{"compound": "AlB2P3", "space_group": "P-6m2", "method": "PBE+D3(BJ)", "mean atomic volume [A^3/atom]": 15.4}
{"compound": "InB4Ge", "space_group": "Pmmm", "method": "PBEsol+SOC", "density of states N(E) averaged over approximately E_F ± 0.2 eV [states/eV per atom]": 0.295}
{"compound": "Mn3ZnN", "space_group": "Pm-3m, #221", "system": "(001) in-plane biaxial strain of -1%", "method": "PET-OMat-S (machine-learned potential)", "strain energy [meV/atom]": 1.718, "average in-plane stress (σ_xx + σ_yy)/2 (tensile > 0) [GPa]": -2.728}
{"compound": "NiFe", "space_group": "C2/m, #12", "method": "r2SCAN", "net spin moment [μB/atom]": 1.76, "expt.": "Fe0.5Ni0.5 (alloy, Fm-3m): saturation moment per atom 1.69 μB (experimental value quoted from Swartzendruber et al.)"}
{"compound": "CrFeBSb", "space_group": "Pmn21", "method": "PBE+D2", "remark": "doubtful: it includes the strain energy of another functional's geometry", "heat of formation [eV/atom]": 0.20}
{"compound": "Ta", "space_group": "Fm-3m, #225", "method": "LDA", "density of states N(E) averaged over approximately E_F ± 0.2 eV [states/eV per atom]": 1.181, "mean Fermi velocity ⟨v_F⟩ [10⁵ m/s]": 5.952}
{"compound": "Fe2Co4SbSi", "space_group": "R-3m, #166", "method": "PBE", "heat of formation [eV/atom]": -0.15}
{"compound": "Ca2ZnN2", "space_group": "I4/mmm, #139", "method": "PBEsol", "conduction-band effective mass [m_e]": 1.24}
{"compound": "TiMoCo2", "space_group": "Cmmm, #65", "method": "AM05", "density of states N(E) averaged over approximately E_F ± 0.2 eV [states/eV per atom]": 1.053, "mean Fermi velocity ⟨v_F⟩ [10⁵ m/s]": 3.363}
{"compound": "V2Se3Te", "space_group": "P3m1, #156", "method": "LDA", "net spin moment [μB/atom]": 0.08}
{"compound": "ZrTiNb4N6", "space_group": "C2", "system": "+1.6% biaxial strain in the (001) plane, other dimensions held", "method": "r2SCAN", "density of states N(E) averaged over approximately E_F ± 0.4 eV [states/eV per atom]": 0.374, "strain energy [meV/atom]": 10.83, "average in-plane stress (σ_xx + σ_yy)/2 (tensile > 0) [GPa]": 10.01}
{"compound": "In3GaAlN5", "space_group": "Cm, #8", "method": "PBEsol", "conduction-band effective mass [m_e]": 0.11}
{"compound": "TiSn2S3Se3", "system": "atomically thin sheet, uniaxial Δa/a_0 = +1% at fixed transverse dimensions, with a the shortest lattice vector", "method": "r2SCAN", "mean NN distance [Å]": 2.533, "vertical distance between the top and bottom atoms [Å]": 2.933, "minimum first-shell distance around S [Å]": 2.396, "longest S bond length in the first coordination shell [Å]": 2.642}
{"compound": "KNaMnO3", "space_group": "Cmcm", "method": "r2SCAN", "maximum spin magnetic moment on a single atom [μB]": 2.720}
{"compound": "A15 Ta3Au", "space_group": "Pm-3n, #223", "system": "(001) in-plane biaxial strain of +0.75%", "method": "LDA", "calculated E_g [eV]": 0.00, "expt.": "unstrained Ta3Au (A15, Pm-3n): band gap 0 eV (a metal, no gap)"}
{"compound": "SnSiO4", "space_group": "C2", "system": "-1% uniaxial strain along [100]", "method": "HSE06@PBE", "calculated E_g [eV]": 4.65}